Simulation summary

At the r2SCAN level, RuAlBa2O6 in Fm-3m shows a Ba RMS displacement per axis at 298 K of 0.063 Å, an Al RMS displacement per axis at 298 K of 0.067 Å, a Ru RMS displacement per axis at 298 K of 0.048 Å and an O RMS displacement per axis at 298 K of 0.072 Å.
According to r2SCAN+rVV10, talc (Mg3Si4O12H2) in P-1 has a volume per atom of 10.6 Å3/atom. As measured, it has a volume of 10.80 Å³/atom (diffraction).
According to r2SCAN, WLa2O6 in Pmn21 (T = 300 K) has a 3rd-order/2nd-order force ratio in percent for thermal displacements with classical statistics of 14, a percentage contribution of four-phonon processes to the scattering of heat-carrying phonons of 9 and a Wigner coherence term as a percentage of total κL of 35.
According to r2SCAN, Pt5ZnAs in P4/mmm has a resistivity ρa at T = 300 K of 25 μΩ-cm and an electrical resistivity along the c axis at 300 K of 24 μΩ-cm.
At the HSE06 + SOC level, ordered Ba1.5Sr0.5Si in Pmc21 shows an undoped conductivity σ along lattice vector a divided by scattering time τ at 300 K of 1.6e-05 ×10¹⁸ per Ω m s, an undoped conductivity σ along lattice vector a divided by scattering time τ at 600 K of 0.014 ×10¹⁸ per Ω m s, an undoped conductivity σ along lattice vector a divided by scattering time τ at 900 K of 0.18 ×10¹⁸ per Ω m s, an undoped electrical conductivity over relaxation time along the b axis at 300 K of 8e-06 ×10¹⁸ per Ω m s, an undoped electrical conductivity over relaxation time along the b axis at 600 K of 0.0089 ×10¹⁸ per Ω m s and an undoped electrical conductivity over relaxation time along the b axis at 900 K of 0.13 ×10¹⁸ per Ω m s.
According to r2SCAN, K2BiF5 (potassium pentafluorobismuthate(III)) in Pnma has a constant-volume specific heat capacity at 298 K of 0.481 kJ/(kg K).
At the r2SCAN+U level, trirutile-type nickel tantalate (T = 600 K) shows a κL along a of 3.2 W/(m·K), a lattice thermal conductivity along [010] of 3.2 W/(m·K) and a lattice thermal conductivity along the c axis of 3.1 W/(m·K).
According to r2SCAN+U and HSE06, RuFeSr4O8 in Cmmm has a static dielectric constant ε0 of 23.2.
At the r2SCAN level, corundum-type indium(III) oxide in R-3c shows a large-polaron binding energy for holes of 277 meV and an electron Fröhlich polaron binding energy of 59 meV.
According to r2SCAN, Al2SrGeO6 in C2/c (T = 600 K) has a 3rd-order/2nd-order force ratio in percent for thermal displacements with classical statistics of 21, a percentage contribution of four-phonon processes to the scattering of heat-carrying phonons of 23 and a Wigner coherence term as a percentage of total κL of 40.
At the r2SCAN level, Ir2NbYSb2 in Pmn21 (remark: signs depend on the cell's orientation) shows a piezoelectric coefficient e15 of 0.19 C m⁻², a piezoelectric coefficient e24 of 0.09 C m⁻², a piezoelectric coefficient e31 of 0.30 C m⁻², a piezoelectric coefficient e32 of 0.04 C m⁻² and a piezoelectric coefficient e33 of 0.22 C m⁻².
At the r2SCAN level, benitoite-type BaSi4O9 shows an rms deviation of oxygen atoms from their equilibrium positions along one axis at 0 K of 5.5 pm, an rms deviation of oxygen atoms from their equilibrium positions along one axis at 300 K of 8.4 pm, an rms deviation of silicon atoms from their equilibrium positions along one axis at 0 K of 3.9 pm, an rms deviation of silicon atoms from their equilibrium positions along one axis at 300 K of 5.9 pm, an rms deviation of barium atoms from their equilibrium positions along one axis at 0 K of 3.9 pm and an rms deviation of barium atoms from their equilibrium positions along one axis at 300 K of 9.4 pm.